DFT results

Task: estimate the DFT (LDA) result for rutile VO2 (+1% [100] uniaxial strain).
Answer: density of states within about 0.2 eV of the Fermi energy 0.677 states/eV per atom, spin polarisation near the Fermi level 42.87 % and highest spin moment of any atom 0.824 Bohr magnetons

Q: What does WC give for LiAu3 (space group I4/mmm, #139)?
A: The density of states within about 0.2 eV of the Fermi energy is 0.224 states/eV per atom and the Fermi velocity averaged over the Fermi surface is 11.32 10⁵ m/s.

Q: What does DFT-PBE give for PdPtSbAs (space group P3m1, #156)?
A: The density is 10.47 g/cc, the average nearest-neighbour interatomic distance is 2.691 Å, the a is 4.029 Å, the lattice parameter c is 5.620 Å and the mean bond length between the As site and its 6 nearest neighbours is 2.700 Å.

Q: What does mBJ give for Pb3HfSn2O9 (space group Cmmm, #65)?
A: The orientationally averaged effective hole mass (harmonic average) is 0.714 m₀.

Q: What does optB88-vdW give for NbP (space group P-6m2, #187)?
A: The atomic volume is 16.3 Å³ per atom.

Task: estimate the LAK result for NdFeO3 (space group Pm-3m) (remark: not the ground state).
Answer: density of states within about 0.2 eV of the Fermi energy 1.345 states/eV per atom, spin polarisation near the Fermi level 78.39 % and highest spin moment of any atom 3.672 Bohr magnetons
When NdFeO3 (orthorhombic perovskite, Pnma) is measured, the ordered moment is 4.57 μB (powder, for Fe, neutron diffraction).

Task: estimate the DFT-PBEsol result for a freestanding sheet of SnMgO2 (remark: doubtful).
Answer: CBM depth below vacuum 3.00 eV

Task: estimate the DFT-PBEsol result for gamma-Ge3N4 (space group Fd-3m).
Answer: G_Hill 168.2 GPa, isotropic Young's modulus in the Voigt–Reuss–Hill (VRH) scheme 407.4 GPa, elastic constant C11 380.1 GPa, elastic constant C44 225.2 GPa and ν_H 0.211
Experiment gives it a shear modulus of 188 GPa (laser ultrasonics).

Q: What does DFT-PBEsol give for ordered Cs0.5K0.5Br (space group P-3m1, #164)?
A: The elastic constant C13 is 9.48 GPa, the elastic constant C33 is 26.96 GPa and the elastic constant C44 is 9.21 GPa.

Q: What does DFT (r2SCAN) give for MgPb3O4 (space group I4mm, #107)?
A: The electron band mass is 0.47 m₀.

Q: What does DFT-PBEsol give for InGaAl2N4 (space group P-42m, #111) (-0.8% [001] uniaxial strain)?
A: The theoretical lowest direct band-gap energy E_dir is 1.914 eV.

Task: estimate the DFT (r2SCAN) result for MnWO4 (space group Cmmm, #65) (FM state).
Answer: magnetization M 0.73 μB/atom

Q: What does GFN1-xTB (tight binding) give for a freestanding sheet of ordered TiSe0.25S1.75 (+0.75% uniaxial strain along the shortest lattice vector) (remark: doubtful: the cells may differ in a second way, such as a distortion that only some of them made, so their differences needn't come from the stated change)?
A: The strain energy is 0.152 meV/atom and the 2D uniaxial stress σ (positive in tension) is 0.300 N/m.

Q: What does GFN1-xTB (tight binding) give for ordered WSe0.25S1.75 (space group Cm, #8) ((100) biaxial strain, ε = -1%) (remark: doubtful: it relaxed to a cell whose proportions differ from the given one's by over 8%)?
A: The orientationally averaged effective hole mass (harmonic average) is 0.725 m₀, the strain energy is 2.627 meV/atom and the average of the two in-plane principal stresses (tension taken as positive) is -2.459 GPa.

Task: estimate the DFT-PBE result for CdZnPt2F12 (space group P-1, #2) (remark: doubtful).
Answer: electron band mass 2.13 m₀

Q: What does GFN1-xTB (tight binding) give for GaP (space group R-3m, #166) (remark: without LO-TO splitting)?
A: The highest phonon wavenumber at q = 0 (without LO–TO splitting) is 393 cm⁻¹.
Measurements on GaP (zinc blende, F-43m) find a highest zone-centre phonon of 367.3 cm⁻¹ (300 K, Raman scattering).